Simulation summary

Crystal  Symmetry  System  Method  Result  experimental value
bismuth telluride (Bi2Te3)  C2/m, monoclinic  -  optB86b-vdW  volume per atom 33.9 Å³/atom  Bi2Te3 (R-3m): volume = 33.87 Å³/atom (diffraction)
Li2Cu7Ga3  I4/mmm  -  r2SCAN  plasma energy ħω_p (r2SCAN) 7.98 eV; electrical resistivity of a square nanowire 8 nm wide at room temperature (r2SCAN) 15.1 uOhm cm; r2SCAN electron-phonon resistivity at 77 K in the Ziman approximation 1.30 uOhm cm; Drude mean free time of electrons at room temperature from the r2SCAN functional 10.9 fs; r2SCAN phonon-limited TCR at room temperature 0.356 % per K; r2SCAN electrical resistivity anisotropy ratio (max/min) 1.35  -
RbCuO2  Cmcm  -  r2SCAN  r2SCAN electronic dielectric constant 3.59  -
Sr2CaLa2Zr3O12  P1, triclinic  (010)-oriented surface  r2SCAN  surface energy σ 1.21 J m⁻²  -
AuSbAs  P2_13, cubic  -  r²SCAN+rVV10  volume per atom 22.5 Å³/atom  -
BaPd2Sn  Pnma, orthorhombic  (101)-oriented surface  r2SCAN  work function φ 2.61 eV  -
Mg3WO6  P2_1/c, monoclinic  (10-1)-oriented surface  r2SCAN  surface energy σ 1.14 J m⁻²  -
ScNiSn  Pnma, orthorhombic  -  r2SCAN  total magnetic moment per atom 0.00 Bohr magnetons per atom  -
Ti2SnC MAX phase  P63/mmc  -  r2SCAN  total magnetic moment per atom 0.00 Bohr magnetons per atom  -
Bi3Te2S2  C2/m, monoclinic  -  r2SCAN  E_form -0.21 eV per atom  -
TiTa2Nb2  C2/m, monoclinic  wavelength: 633, thickness: 10  PBEsol  minimum plasma frequency over polarization directions 5.85 eV; ratio of the two largest principal plasma energies (smaller/larger) 0.97; R(633 nm) 56 %; localized surface plasmon resonance quality factor −ε1/ε2 at 633 nm 0.33; CIELAB lightness 77; CIELAB red–green component 3  -
LuCu4Be  P-6m2, hexagonal  spin-orbit: if heavy  the Boltzmann equation for a metal (r²SCAN, scaled by Ziman's formula, with PBEsol's spin-orbit correction)  phonon contribution to the resistivity at 77 K from Ziman's formula with the r2SCAN functional and any spin-orbit coupling (SOC) correction 2.75 uOhm cm  -
CuCr2Se4  Fd-3m, cubic  -  r2SCAN  bulk modulus K 80 GPa  bulk modulus = 82 GPa (powder, 300 K, diamond-cell X-ray diffraction in helium)
LiTh2S3  P-3m1, trigonal  -  LDA  TDDFT reflectance at 58.4 nm 5 %; TDDFT reflectance at 30.4 nm 0.93 %; TDDFT absorption depth at 58.4 nm 13.2 nm; TDDFT absorption depth at 30.4 nm 30.2 nm  -
cesium tetrafluoroaurate (CsAuF4)  Immm, orthorhombic  (100)-oriented surface  r2SCAN  surface energy σ 0.12 J m⁻²  -
Pt5Cu2Ge  Pbam, orthorhombic  -  r2SCAN  total magnetic moment per atom 0.00 Bohr magnetons per atom  -